First-principles data

crystal; space group; case; functional; remark; result; measured
(100) CdHg₂S₃ surface; Imm2; t_film = 10.4 Å; MS-B86bl; -; E_vac − E_VBM 5.57 eV; -
Mg₂Pt₆B; P4/mmm; neutral interstitial oxygen atom (Oᵢ), 36-site supercell, all Δμ = 0 relative to the elemental phases; HSE; doubtful: it includes the strain energy of another functional's geometry; formation energy E_f 0.68 eV; -
(110) RuNi₄Al₅ surface; P4/mmm; t_film = 6.2 Å; HSE; -; calculated bandgap 0.00 eV; -
RuRh₂Co₂; P3m1; -; WC; -; "average DOS within approximately ±0.4 eV of the Fermi level 1.242 states/eV per atom; spin polarization near the Fermi level -6.74 %; maximum local spin moment 1.693 μ_B"; -
(101̄1) HfNi₆Ge₆ surface; P6/mmm; t_film = 7.6 Å; r²SCAN; -; "mean nearest-neighbour (NN) spacing 2.414 angstrom; film thickness (nucleus to nucleus) 6.202 angstrom; minimum distance between any two atoms 2.343 angstrom"; -
Hf₂VS₄Te₂; C2/m; 2D sheet, layer count 2; rVV10; -; "spin polarization near the Fermi level 77.81 %; maximum local spin moment 1.420 μ_B"; -
InGaSb2; Pmn21; (100) surface, 11.1 Å film; GGA-PBEsol; -; surface energy per unit area 0.52 J m⁻²; -
Ti₃TaGa₂N₂; P3m1; substitutional manganese on the titanium site (Mn_Ti) (site 2 of 3), sublattice concentration 1/12; r²SCAN; -; "a-axis lattice constant 3.002 angstrom; unit cell dimension c 13.41 angstrom; mean dopant–neighbour distance over the 3 closest atoms 2.141 angstrom; ΔV_atom/V_atom -0.140 %"; -
Bi₂In₃SbTe₉; Cm; -; rVV10; -; "average DOS within approximately ±0.4 eV of the Fermi level 0.356 states/eV per atom; arithmetic mean of the Voigt and Reuss shear moduli 12.35 GPa; aggregate Young's modulus Y (VRH) 32.94 GPa; ν (Hill average) 0.334"; -
ZrFe₃B₂; P6/mmm; substitutional nitrogen on the boron site (N_B), sublattice concentration 1/12; MACE-MPA-0 (machine-learned potential); -; substitutional energy 0.86 eV; -
Ti₂N (dititanium nitride); P3̄1m; (101̄1) surface, t_film = 6.5 Å; vdW-DF2; -; average DOS within approximately ±0.2 eV of the Fermi level 0.967 states/eV per atom; -
Pd9In2Sb; P4/mmm; Cd substituting for In, 1 in 8; r²SCAN+SOC; -; average DOS within approximately ±0.4 eV of the Fermi level 0.576 states/eV per atom; -
VPd3; Pm-3m; Rh substituting for V, 1 in 8; HSE; doubtful: the cell isn't fully relaxed; "average DOS within approximately ±0.4 eV of the Fermi level 0.567 states/eV per atom; spin polarization near the Fermi level 30.66 %; net magnetic moment of the simulation cell (spin only) 16.79 μ_B; maximum local spin moment 2.243 μ_B"; -
In₅GaP₄As₂; P3m1; neutral interstitial arsenic (Asᵢ), 36-site supercell, all Δμ = 0 relative to the elemental phases; PET-OMat-S (machine-learned potential); -; formation energy E_f 2.03 eV; -
NiAgCu2; I4/mmm; neutral H interstitial, 32-atom cell, from the pure elements; LDA; doubtful: it includes the strain energy of another functional's geometry; formation energy E_f -0.26 eV; -
AgInTe2; I-42d; W substituting for In, 1 in 8; GGA-PBEsol; -; "net magnetic moment of the simulation cell (spin only) 1.074 μ_B; maximum local spin moment 0.634 μ_B"; -
SrAlSiN₃; P2₁; neutral aluminum on the strontium site (Al_Sr), 48-site supercell, all Δμ = 0 relative to the elemental phases; GAM; doubtful: it includes the strain energy of another functional's geometry; formation energy E_f 2.58 eV; -
Nb₇Rh; R3̄m; neutral rhodium vacancy (V_Rh), 32-atom supercell; GGA-PBEsol; -; average DOS within approximately ±0.4 eV of the Fermi level 0.976 states/eV per atom; -
Hf₃Au₅; P4/mmm; neutral gold on the hafnium site (Au_Hf) (10-fold site), 32-atom simulation cell, Au-rich chemical potentials; PET-OMat-S (machine-learned potential); -; formation energy E_f 0.07 eV; -
SrAc₂S₂H₄; I4/mmm; neutral strontium on the actinium site (Sr_Ac), 45-site supercell, all Δμ = 0 relative to the elemental phases; HSE; doubtful: it includes the strain energy of another functional's geometry; formation energy E_f 2.93 eV; -
Ba₃SiO; Imma; substitutional nitrogen on the silicon site (N_Si), sublattice concentration 1/6; HSE; -; "calculated largest gap near EF 0.699 eV; calculated HOMO-LUMO energy gap ΔEHL 0.000 eV"; undoped Ba3SiO (orthorhombic inverse perovskite, Pnma): band gap = 0.62 eV (ceramic, 300 K, diffuse reflectance)
Mg₃Y₂Cu; P6₃/mmc; -; GGA-PBEsol; -; average DOS within approximately ±0.4 eV of the Fermi level 1.052 states/eV per atom; -
Ti₄NbMo₃C₄; R3m; neutral titanium on the molybdenum site (Ti_Mo), 24-site supercell, all Δμ = 0 relative to the elemental phases; GGA-PBEsol; -; formation energy E_f -0.92 eV; -
(010) Pb₅SnTe₆ surface; C2/m; t_film = 20.4 Å; HSE; -; calculated minimum vertical band gap 0.880 eV; -